DFT results

| Formula | Symmetry | System | experiment | Functional | Remark | Result |
|---|---|---|---|---|---|---|
| PtV2Br6 | P-31m | - | - | r2SCAN+U+rVV10 | - | net magnetic moment 0.0 μB per atom |
| CrRuCl6 | R3 | - | - | r2SCANh | - | band gap by r2SCANh 1.69 eV; excess of the least direct gap over the band gap by r2SCANh 0.00 eV |
| alpha-TiNI | Pmmn | - | volume = 20.68 Å³/atom (diffraction) | HSE06+D3 | - | volume 20 Å³ per atom |
| CsBaUZrO6 | P-421m | - | - | r2SCAN | - | computed band gap 1.6 eV |
| Ba2BiNbO6 | R3 | ISPIN = 1 | Ba2BiNbO6 (double perovskite, R-3): band gap = 2.8 eV (film, 300 K, UV-vis-NIR absorption) | PBE | - | computed band gap 2.3 eV |
| Tl3VO4 | P213 | - | - | r2SCAN | - | volume 19 Å³ per atom |
| K2BeSi5S12 | P1 | - | - | r2SCAN+rVV10 | - | net magnetic moment 0.0 μB per atom |
| PbInO2Cl | P4mm | - | - | r2SCAN+rVV10 | - | volume 20 Å³ per atom |
| GdNb2Mo2H4 | I4/mmm | - | - | r2SCAN | - | net magnetic moment 0.8 μB per atom |
| Ra2BiI | Fd-3m | - | - | HSE06 | - | computed least direct gap 1.35 eV |
| Pd3TeSe5 | P21 | share: 15 | - | HSE06 with 15% exact exchange | - | band gap by HSE06 with 15% exact exchange 0.64 eV |
| ordered In0.5Ga0.5Se | R3m | - | - | G₀W₀@r2SCAN | - | least direct gap by G0W0 from r2SCAN 1.55 eV; excess of the least direct gap over the band gap by G0W0 from r2SCAN 0.00 eV |
| rubidium cadmium fluoride | P4/mbm | - | - | HSE06 | - | computed least direct gap 5.31 eV |
| Re3Te2Cl5 | I-4 | - | - | HSE06 | - | computed band gap 2.2 eV |
| TbMg6 | R-3m | - | - | PBE | - | density 2.98 g/cm³; energy above competing phases 33 meV/atom; states at Fermi level 0.67 per eV per atom |
| MnCoGa2 | I4/mmm | - | MnCoGa2 (Fm-3m): saturation moment per atom = 0.335 μB (5 K, magnetometry) | r2SCAN | - | largest atomic moment 3.50 μB; magnetisation 0.00 T; size of the spin polarisation at Fermi level 0.0 %; lead of parallel spins over the best other order -82 meV per magnetic atom |
| ReTcTe4 | P-1 | - | - | HSE06 | - | computed band gap 0.7 eV |
| CaMn2P2 | P-3m1 | - | - | r2SCAN | - | density 3.60 g/cm³; cohesive energy 4.05 eV/atom |
| silver iodide | F-43m | - | - | r2SCAN+rVV10 | - | net magnetic moment 0.0 μB per atom |
| FrFeCoAs2 | P4/nmm | - | - | r2SCAN | - | largest atomic moment 2.82 μB; magnetisation 0.00 T; size of the spin polarisation at Fermi level 0.0 %; lead of parallel spins over the best other order -296 meV per magnetic atom |
| iron(II) fluoride | C2/m | double counting: following, kelvin: 600 | - | PBEsol+DMFT at 600 K, paramagnetic | - | paramagnet's gap by DMFT 4.6 eV; paramagnet's largest lasting local moment along one axis by DMFT 3.9 μB; largest instantaneous local moment along one axis by DMFT 3.94 μB |
| K2Mn5Cl12 | P2/m | - | - | r2SCAN+U+rVV10 | the magnetic order is undecided | net magnetic moment 1.3 μB per atom |
| CaBeSbH | P3m1 | - | - | PBE | - | net magnetic moment 0.0 μB per atom |
| ThCrSi | P4/nmm | - | - | PBE | - | largest atomic moment 2.13 μB; magnetisation 0.00 T; size of the spin polarisation at Fermi level 0.0 %; lead of parallel spins over the best other order -61 meV per magnetic atom |
| CuPdF6 | P-1 | - | - | r2SCAN | - | shear modulus 25 GPa; Young's modulus 64 GPa |
| Al4CO4 | Cmc21 | - | formation enthalpy = -2303 kJ/mol (powder, 298.15 K, vapour pressure measurements) | r2SCAN | - | formation energy -2.5 eV per atom |
| CsCrBr2Cl | P3121 | - | - | r2SCAN | - | volume 29 Å³ per atom |
| LiTlCa2O4 | I4/mmm | - | - | r2SCAN | - | formation energy -2.2 eV per atom |
| La4Cr3O6I6 | Pm | - | - | r2SCAN+U | - | formation energy -2.4 eV per atom |
| Eu5Au11In4 | I4 | - | - | PBE | - | net magnetic moment 0.3 μB per atom |
| YIr3B | Pm-3m | - | - | r2SCAN | - | density 15.17 g/cm³; energy above competing phases 39 meV/atom; cohesive energy 7.03 eV/atom; states at Fermi level 0.47 per eV per atom |
| LaGdAu | Amm2 | - | - | r2SCAN | - | shear modulus 10 GPa; Young's modulus 29 GPa |